| Formula | Symmetry | Case | measured | Functional | Remark | Result |
|---|---|---|---|---|---|---|
| orthorhombic ordered Ta0.25Nb0.75 | Cmcm | - | - | HSE06 | - | calculated E_gap 0.0 eV |
| orthorhombic ordered Na2AgP0.5Sb0.5 | Amm2 | - | - | MS1 | - | electron band mass 0.27 m_e |
| trigonal Hf3ScP4 | P3m1 | - | - | TM | - | average volume per atom 18 Å^3/atom |
| tetragonal AlTe | I4/mcm | - | - | PBEsol | - | average volume per atom 26 Å^3/atom |
| rhombohedral CaLa2TiO6 | R3 | at the lattice parameters of CaLa2HfO6 | - | revPBE0+SOC | - | calculated E_gap 5.9 eV |
| tetragonal ZrIn2Al | I-4m2 | - | - | PBEsol | without LO-TO splitting | maximum zone-center phonon frequency (no LO-TO splitting) 219 1/cm |
| VMo3 | Immm | - | - | LDA | - | average volume per atom 14 Å^3/atom |
| monoclinic ordered Ba0.5Ca0.5N2 | C2 | (001) plane strained biaxially by -2% | - | r2SCAN | without LO-TO splitting | maximum zone-center phonon frequency (no LO-TO splitting) 1613 1/cm |
| triclinic Nb2MoO8 | P1 | (001) plane strained biaxially by +2.4% | - | r2SCAN | - | average volume per atom 15 Å^3/atom |
| triclinic ordered Mo0.75W0.25O3 | P1 | (001) plane strained biaxially by +3% | - | vdW-DF2 | - | average volume per atom 14 Å^3/atom |
| hexagonal Zr2CdC | P6_3/mmc | at the lattice parameters of Zr2InC | - | optB86b-vdW | - | density of states within about 0.2 eV of the Fermi energy 0.737 states/eV per atom |
| orthorhombic ordered Ga0.8Al0.2P0.6As0.4 | Imm2 | - | - | AM05 | - | calculated E_gap 1.3 eV |
| trigonal Cd3Zn3S4Te2 | P3m1 | - | - | r2SCAN | - | average volume per atom 25 Å^3/atom |
| RbAgTe | P-6m2 | - | - | MN15-L | - | electron band mass 0.09 m_e |
| orthorhombic NaGaH4 | Cmcm | - | - | r2SCAN | - | ε(0) 6 |
| monoclinic CsPdBr3 | C2/m | - | - | HSE06 | - | average volume per atom 40 Å^3/atom |
| rhombohedral ordered Ga0.5Al0.5As0.5Sb0.5 | R3m | (0001) plane strained biaxially by -2% | - | LAK | - | strain energy 8.543 meV per atom; average in-plane stress (σxx + σyy)/2 (tensile > 0) -2.729 GPa |
| cubic perovskite BaSiO3 | - | - | - | PBEsol | - | calculated lowest direct band-gap energy E_dir 1.621 eV |
| AlSb | Pa-3 | - | AlSb (F-43m): formation enthalpy -50.4 kJ/mol (298 K, tabulated standard enthalpy) | AM05 | - | formation energy from the elements 0.0 eV per atom |
| orthorhombic Cu3Zn | Pmm2 | - | - | r2SCAN | - | intrinsic resistivity at 300 K 3 μΩ·cm |
| hexagonal HfGaAl | P-6m2 | - | - | SCAN | - | density of states within about 0.2 eV of the Fermi energy 0.387 states/eV per atom; avg. Fermi velocity vF 6.766 10⁵ m/s |
| In4Te2SeS | R3m | - | - | rVV10 | - | wavenumber of the lowest-lying optical phonon at the Brillouin zone centre (negative if imaginary) 19.98 1/cm |
| hexagonal Ti3Sn | - | - | - | HSE06 | - | formation energy from the elements -0.3 eV per atom |
| monoclinic SrAl4O7 | C2/c | (001) plane strained biaxially by -1% | SrAl4O7 (C2/c): optical gap 5.11 eV (powder, doped with 15% Dy3+, combustion synthesis, UV absorption) | SCAN+rVV10 | - | calculated E_gap 4.5 eV |
| hexagonal ordered W0.25Mo0.75Se2 | P-6m2 | - | - | GFN1-xTB (tight binding) | doubtful: it relaxed to a cell whose proportions differ from the given one's by over 8% | calculated lowest direct band-gap energy E_dir 1.149 eV |
| orthorhombic Ga2TaAsO8 | Cmmm | under biaxial strain of -3.6% in the (010) plane, other dimensions fixed | - | r2SCAN | - | wavenumber of the lowest-lying optical phonon at the Brillouin zone centre (negative if imaginary) -101.7 1/cm; average ε∞ 4.287; isotropically averaged refractive index n(λ → ∞) 2.071 |
| tetragonal CaTi2Cu3 | P4/mmm | - | - | LDA | - | net spin moment 0.1 μ_B/atom |
| MgVBr4 | P2/m | - | - | PBEsol+DMFT | - | largest local d moment surviving at long times in the paramagnet 2.989 μB; maximum instantaneous local moment of a d shell 3.072 μB |
| tetragonal CeSnO4 | P4/mmm | under biaxial strain of -4.5% in the (001) plane, other dimensions fixed | - | rev-vdW-DF2 | without LO-TO splitting | maximum zone-center phonon frequency (no LO-TO splitting) 622 1/cm |
| hexagonal Hf2Zr3NbN6 | P-62m | - | - | PBEsol | - | formation energy from the elements -1.8 eV per atom |
| monoclinic Ba2ZnO2I2 | C2/m | - | - | PBEsol+D3(BJ) | - | average volume per atom 25 Å^3/atom |
| FeGa2O4 | P-3m1 | - | - | HSE06 | - | density of states within about 0.2 eV of the Fermi energy 0.171 states/eV per atom; spin polarization near the Fermi level -87.42 %; largest local magnetic moment (spin contribution) 3.710 μB |